Calculated properties

TeAsI [#11], (100) in-plane biaxial strain of -1.2%
functional: HLE16
calculated smallest valence-to-conduction band gap at the same k-point: 1.274 eV

ZrMo2O8 (zirconium molybdenum oxide) [#164], uniaxial [1-100] strain of +2%
functional: DD-RSH-CAM
calculated smallest valence-to-conduction band gap at the same k-point: 6.225 eV

Al3GaO4 (aluminum gallium oxide) [#5], (001) in-plane biaxial strain of -1%
functional: HSE06
calculated smallest valence-to-conduction band gap at the same k-point: 3.633 eV
optical transition energy (median): 8.671 eV
E_strain: 2.901 meV/atom
average in-plane normal stress (+ tensile, − compressive): -3.376 GPa

TlSrF3 (thallium strontium fluoride) [#221], fixed TlYbF3 cell
functional: WC
calculated smallest valence-to-conduction band gap at the same k-point: 4.272 eV

OsO4 (osmium oxide) [#121]
functional: evGW0@r²SCAN
calculated smallest valence-to-conduction band gap at the same k-point: 7.449 eV

Bi4As2Se3 [P-3m1], -0.75% uniaxial strain along [1-100]
functional: r²SCAN+D3(BJ)
calculated smallest valence-to-conduction band gap at the same k-point: 0.524 eV

Si2CN4 [Aea2], -4.5% biaxial strain in the (010) plane
functional: HSE06
calculated smallest valence-to-conduction band gap at the same k-point: 5.747 eV
E_strain: 31.87 meV/atom
average in-plane normal stress (+ tensile, − compressive): -8.807 GPa

NaNCO [#160]
functional: SCAN
calculated smallest valence-to-conduction band gap at the same k-point: 5.048 eV

Rb2InGaAs2O [#8], at p = 1 GPa
functional: HSE06
calculated smallest valence-to-conduction band gap at the same k-point: 1.753 eV

Sn2Pb2GeSTe4 [#44], (001) in-plane biaxial strain of -1%
functional: GLLB-SC
calculated smallest valence-to-conduction band gap at the same k-point: 1.091 eV

CuNbO3 (copper niobium oxide) [#14], (001) in-plane biaxial strain of +1%
functional: HSE06
calculated smallest valence-to-conduction band gap at the same k-point: 2.012 eV
optical transition energy (median): 5.941 eV
experiment: unstrained CuNbO3 (C2/m): smallest direct gap = 2.09 eV (powder, diffuse reflectance)

Ta4Fe2NiPdSn4 [#82]
functional: HSEsol
calculated smallest valence-to-conduction band gap at the same k-point: 1.454 eV
hole eff. mass (directional harmonic avg.): 1.286 m_e